DFT results

DFT-LDA gives magnesium and titanium co-doped AlN, rocksalt phase, at 16.7% and 16.7% of the cation sites, respectively (unstressed, disorder represented by a single Al32Mg8Ti8N48 quasirandom cell) (remark: not checked against measurements) a unit-cell parameter a of 4.086 Å.
r²SCAN+rVV10 gives the 180° ferroelectric domain wall on (100) in tetragonal PbTi0.500Zr0.500O3 (one random 180-site configuration) an a-axis length of the single-domain crystal of 4.004 Å and a c_single-domain of 4.211 Å.
r2SCAN meta-GGA predicts that Lu-doped zinc-blende Al0.83Sc0.17N (12.5% of cations replaced) (unstressed, disorder represented by a single Al34Sc8Lu6N48 quasirandom cell) (remark: not checked against measurements) has a unit-cell parameter a of 4.546 Å.
r2SCAN meta-GGA gives wurtzite AlN with Ca on 16.7% of the cation sites and Ti on 16.7% of the cation sites ((0001) film at -1% biaxial strain, one quasi-random Al32Ca8Ti8N48 cell) (remark: not checked against measurements) a unit-cell parameter a of 3.222 Å and a lattice parameter c of 5.156 Å.
r2SCAN meta-GGA predicts that layered hexagonal (held flat) AlN with Zn on 12.5% of the cation sites and Ti on 12.5% of the cation sites (stress-free, one quasi-random Al36Zn6Ti6N48 cell) (remark: not checked against measurements) has a unit-cell parameter a of 3.333 Å and a lattice parameter c of 4.227 Å.
r2SCAN meta-GGA gives Pd2B (palladium boride) in Pnnm, no. 58 (axis convention c < a < b) an a-axis lattice constant of 4.709 Å, a length of lattice vector b of 5.136 Å and a c of 3.147 Å. In experiments on it, a = 4.692, b = 5.127, c = 3.11 Å (diffraction, on the paper's own axes).
DFT-LDA predicts that Pca2₁ HfO2 with Y on 6.25% and Ta on 6.25% of the cation sites ((001) film, biaxial strain ε = +2%, one quasi-random cation arrangement in a Hf28Y2Ta2O64 cell) (remark: not checked against measurements) has a unit-cell parameter a of 5.292 Å, a unit-cell dimension along the b axis of 5.089 Å and a lattice parameter c of 4.944 Å.
RPBE predicts that CrB-type VB in Cmcm has an a-axis lattice constant of 3.0649 Å, a length of lattice vector b of 8.0805 Å and a c of 2.9843 Å. In the lab, it shows a = 3.062, b = 8.05, c = 2.973 Å (295 K, diffraction, on the paper's own axes).